First-principles data

Compound & Space group & Case & Theory & Remark & Result & experiment \\
\hline
PdPt₂Si & Fmmm & - & GGA-PBEsol & - & energy of formation -0.57 eV per atom & - \\
PbS & P2₁/m & - & PET-OMAD-S (machine-learned potential) & - & volume 28.8 Å³ per atom & PbS (Fm-3m): volume = 26.06 Å³/atom (250 K, diffraction) \\
Ag₂SbS₃ & Imm2 & - & DFT-LDA & - & density of states within about 0.2 eV of the Fermi level 0.307 states/eV per atom; shear modulus (Hill average) 11.34 GPa; Young's modulus (Hill average) 31.33 GPa; Poisson's ratio (Hill average) 0.381; longitudinal speed of sound in a polycrystal 3.319 km/s; transverse speed of sound in a polycrystal 1.454 km/s & - \\
Al₃PAs₂ & Cmc2₁ & - & GFN1-xTB (tight binding) & - & bulk modulus 68 GPa & - \\
Mg2HgZnTe4 & R3m & - & r²SCAN & - & volume 32.9 Å³ per atom & - \\
AgRhRu₄ & P6̄m2 & - & LDA (VWN) & - & density of states within about 0.2 eV of the Fermi level 1.036 states/eV per atom & - \\
MoOBr₂I₂ & C2/m & -0.75% biaxial strain in the (001) plane & DFT-LDA & - & lowest optical phonon at the zone centre (negative if imaginary) 58.36 cm⁻¹ & - \\
CuAuRb₂Se₂ & C2/m & -1% uniaxial strain along [001] & GGA-PBEsol & without LO-TO splitting & top optical phonon 317 cm⁻¹ & - \\